DFT results

The (10-10) surface of Ti2AlC MAX phase (space group P63/mmc) (13.3 Å film) was studied in GGA-PBE, where its surface energy σ equals 2.6 J m⁻².

Within HSE, InBiSc₂Te₆ (space group Pm) (remark: doubtful: it includes the strain energy of another functional's geometry) is found to have a formation energy referenced to the R3m phases of BiScTe₃ and InScTe₃ of 1.153 meV per atom.

Within GGA-PBE, a (112̄0) slab of AgInAsI (space group R3m) (d_slab = 4.3 Å) is found to have an E_vac − E_CBM of 3.4 eV.

A (100) slab of CaCo₂P₂ (space group I4/mmm) (d_slab = 5.7 Å) was studied in GGA-PBEsol, where its surface energy σ equals 1.6 J m⁻².

A (112̄0) slab of CuPt-type GaAs₀.₅Sb₀.₅ (d_slab = 4.2 Å) was studied in GGA-PBEsol, where its E_vac − E_CBM equals 3.8 eV.

Within r²SCAN, a Ta_Hf center in cubic Laves phase HfZn₂ (Ta doping level: 25%) is found to have an a-axis lattice constant of 7.219 Å, an average of the 16 shortest interatomic distances from the doping site of 3.010 Å and a relative change in mean atomic volume of -2.350 %.

A (112̄0) slab of ordered Hf₀.₅Zr₀.₅ (space group P6̄m2) (d_slab = 7.9 Å) was studied in PW91 (remark: doubtful: it includes the strain energy of another functional's geometry), where its surface energy σ equals 1.8 J m⁻².

Within PBE+D3(BJ), a 2D sheet of BiNbC₂ (space group R3m) (1L) is found to have a mean distance to the closest neighbouring atom of 2.121 Å, a height difference Δz between the highest and lowest atoms of 3.673 Å and an a-axis lattice constant of 3.463 Å.

Within GGA-PBEsol, a v_H⁰ center in NaH₆Al₃Se₂O₁₄ (space group R3̄m) (supercell of 26 atoms) is found to have an average displacement of first-nearest-neighbor atoms away from the defect site of 0.179 Å and a maximum host-atom displacement of 0.206 Å.

A (010) slab of PtPdGe₂ (space group Pmc2₁) (d_slab = 18.4 Å) was studied in GGA-PBEsol, where its surface energy σ equals 1.8 J m⁻².

ordered In₀.₇₅Ga₀.₂₅Te (space group P1̄) was studied in r²SCAN (remark: doubtful: it includes the strain energy of another functional's geometry), where its E_f equals -0.3 eV atom⁻¹.

The (100) surface of Sr2TiSnO6 (space group I4/m) (5.6 Å film) was studied in r²SCAN, where its surface energy σ equals 1.1 J m⁻².

Within rSCAN, TlMgCl₃ (space group P6₃/mmc) (remark: doubtful: it includes the strain energy of another functional's geometry) is found to have an E_f of -1.8 eV atom⁻¹.

Within GGA-PBEsol, a (101̄0) slab of SiC (space group P6₃/mmc) (d_slab = 12.4 Å) is found to have an electron work function of 6.0 eV. When SiC (alpha, P63mc) is measured, the work function is 4.6 eV (300 K).

Within r²SCAN, TiSiO₄ (space group I4̄m2) (remark: doubtful: it includes the strain energy of another functional's geometry) is found to have a formation energy referenced to the I41/amd phases of TiO₂ and SiO₂ of 50.64 meV per atom.

Within HSE, a (001) slab of rock-salt ScN (space group Fm3̄m) (d_slab = 18.0 Å) is found to have a calculated minimum direct energy gap of 0.863 eV. Measurements on bulk ScN (rock-salt, Fm-3m) find a smallest direct gap of 2.1 eV.

Within r2SCAN+rVV10, a v_Se⁰ center (next to 2 Mo and 1 W) in ordered W₀.₅Mo₀.₅Se₂ (space group Pmma) (supercell size: 24 atoms, reference: pure elements) (remark: doubtful: it includes the strain energy of another functional's geometry) is found to have a ΔE_f of 3.5 eV.

Within PBE+D3(BJ), W substituting for Mo in 2H-MoS2 (space group P63/mmc) (1 in 8) is found to have an a-axis lattice constant of 3.149 Å, a lattice parameter c of 12.08 Å, an average of the 6 shortest interatomic distances from the doping site of 2.401 Å and a relative change in mean atomic volume of 0.111 %.

A v_Se⁰ center (3-fold site) in lacunar spinel Mo₄GaSe₈ (supercell of 26 atoms) was studied in GGA-PBEsol, where its average displacement of first-nearest-neighbor atoms away from the defect site equals -0.129 Å and its maximum host-atom displacement equals 0.180 Å.

In₂AlGaSb₄ (space group I4̄2m) was studied in GGA-PBEsol, where its a-axis lattice constant equals 6.331 Å and its lattice parameter c equals 12.64 Å.

The (11-20) surface of MgPbSSe (space group R3m) (8.1 Å film) was studied in PET-OMat-S (machine-learned potential), where its surface energy σ equals 0.3 J m⁻².

An Al_Zn center in ordered ZnS₀.₅Se₀.₅ (space group P4̄m2) (biaxial ε_∥ = +0.5% on (001), 25% Al) was studied in GGA-PBE, where its a-axis lattice constant equals 3.974 Å, its lattice parameter c equals 5.712 Å, its average of the 4 shortest interatomic distances from the doping site equals 2.391 Å and its relative change in mean atomic volume equals 2.799 %.

A 2D sheet of Si₂Ge₂H (Cl substitution at the outermost H sites) was studied in HSE06@PBE, where its ionization potential equals 5.9 eV.

Within HSE06@PBE, an As_S center in a sheet of InGaSSe (1/9 substitution) is found to have a calculated largest gap near E_F of 1.330 eV, a calculated energy gap between occupied and unoccupied states of 0.817 eV and a largest atomic spin magnetic moment of 0.191 μB.

A (112̄0) slab of GaAlO₃ (space group R3c) (d_slab = 9.8 Å) was studied in HSE06@PBE, where its calculated energy band gap equals 4.0 eV. In experiments on GaAlO3 (alloy, R-3c), the band gap is 6.45 eV (film, XPS energy-loss onset).

willemite-II Si3N4 (space group I-43d) was studied in HSE06@PBE, where its calculated largest gap near E_F equals 5.479 eV and its calculated energy gap between occupied and unoccupied states equals 5.479 eV. As measured, Si3N4 (amorphous) has a band gap of 5.0 eV (approximate value).

Ga₂NAs (space group P3m1) was studied in r²SCAN, where its a-axis lattice constant equals 3.588 Å and its lattice parameter c equals 6.006 Å.

A (100) slab of AlNO₄ (space group I4̄) (d_slab = 6.9 Å) was studied in PBE+D3, where its E_vac − E_CBM equals 4.6 eV.

A Pb_Ga center (site 3 of 3) in Ga₃Al₄P₇ (space group R3m) (1/9 substitution) was studied in r2SCAN+rVV10 (remark: doubtful: it includes the strain energy of another functional's geometry), where its substitutional energy equals 2.4 eV.

A (112̄0) slab of ordered Mg₀.₅Zn₀.₅O (space group R3m) (d_slab = 6.5 Å) was studied in rigid-ion Morse (force field), where its surface energy σ equals 1.3 J m⁻².

A (110) slab of c-BN (d_slab = 8.9 Å) was studied in RPBE, where its ionization potential equals 6.5 eV.

Within GGA-PBEsol, PdAu (space group R3̄m) (biaxially strained by +0.8% in the (0001) plane ({111} in cubic notation)) is found to have an a-axis lattice constant of 2.840 Å and a lattice parameter c of 13.61 Å.